At the r2SCAN+rVV10 level, the (110) facet of P4O8 [C2/c, No. 15] shows a γ_surf of 0.19 J m-2.
According to LDA, VIn16Sc15S48 [P1, No. 1] has a rigidity modulus of 18 GPa and a Young's modulus of 46 GPa.
According to HSE06, C3S2 [Cmce, No. 64] has a calculated smallest valence-to-conduction band separation at the same k-point of 2.55 eV.
According to r2SCAN+rVV10, Sc2GeTe [R-3m, No. 166] has a volume of 23.1 Å^3/atom.
At the HSE06+D3 level, LuSb15Br48 [Cm, No. 8] shows a calculated band gap of 3.52 eV.
At the r2SCAN level, the (0001) surface of Cu5Al [P-62m] (remark: on the Cu side of (0001), next to Cu) shows a H2 dissociation barrier starting from the gas-phase molecule at the r2SCAN level of 0.35 eV, a TS energy for H2 bond scission calculated with the r2SCAN meta-GGA of 0.35 eV and a DFT-r2SCAN energy of side-by-side H2 dissociation products of -0.42 eV.
According to r2SCAN+rVV10, Sn2Ba3 [R-3, No. 148] has a D_calc of 4.87 g cm⁻³, a decomposition energy (negative if stable) of 86 meV/atom, a cohesive energy per atom of 3.47 eV atom⁻¹ and a Fermi-level density of states of 0.54 per eV per atom.
According to r2SCAN, TiScO [P4/nmm, No. 129] has a crystal elongation from the Wulff construction of 1, an ECS flatness of 1.17, a percentage of total facet area from the dominant form in the equilibrium morphology of 46 %, a ⟨γ⟩_Wulff of 1.378 J m-2 and a 5 nm particle formation energy of -1.956 eV atom⁻¹.
At the r2SCAN level, Mn5Ge3 [P63/mcm] shows a rigidity modulus of 62 GPa and a Young's modulus of 155 GPa.
According to r2SCAN, Hf5Zr2N2 [C2/m] has a rigidity modulus of 61 GPa and a Young's modulus of 159 GPa.
According to r2SCAN, TmNi3Zn9 [C2/m] has an enthalpy of formation of -0.29 eV atom⁻¹.
According to HSE06, Ba4Zr3TiO12 [Im-3m] has a bandgap calculated with spin–orbit coupling (SOC) of 4.11 eV.
At the HSE06+D3 level, SnKSb [P6_3mc, No. 186] shows a calculated band gap of 0.82 eV. Experiment gives SnKSb (P63mc) a band gap of 0.54 eV (powder, diffuse reflectance).
At the PBEsol level, the (112) facet of AuSc2 [Pnma, No. 62] shows a work function Φ of 3.64 eV.
According to r2SCAN+rVV10, SnLi2Se3 [Cc, No. 9] has a calculated band gap of 1.69 eV.
At the r2SCAN+rVV10 level, Mo2MnSe4 [C2/m, No. 12] shows a magnetization M of 0.00 Bohr magnetons per atom.
At the r2SCAN level, CdCu2Zr [Fm-3m, No. 225] shows an enthalpy of formation of -0.18 eV atom⁻¹.
According to r2SCAN, the (20-1) facet of V2InO6 [C2/m, No. 12] (remark: perhaps lowered by a distortion) has a γ_surf of 0.85 J m-2.
At the r2SCAN level, the (100) facet of Ta12ScBi3O36 [Cm, No. 8] shows a γ_surf of 0.89 J m-2.
According to r2SCAN+rVV10, InBa3As3 [Cmce, No. 64] has a magnetization M of 0.00 Bohr magnetons per atom.
At the r2SCAN level, the (110) surface of La2Rh6P [Fm-3m] shows a work function Φ of 3.69 eV.
According to r2SCAN, RhLu [Pm-3m, No. 221] has an enthalpy of formation of -1.02 eV atom⁻¹.
At the r2SCANh level, Ti15WO32 [P-4m2] shows an enthalpy of formation of -3.27 eV atom⁻¹.
At the r2SCAN level, Al2Cu2Te3Se [C2, No. 5] shows a rigidity modulus of 28 GPa and a Young's modulus of 73 GPa.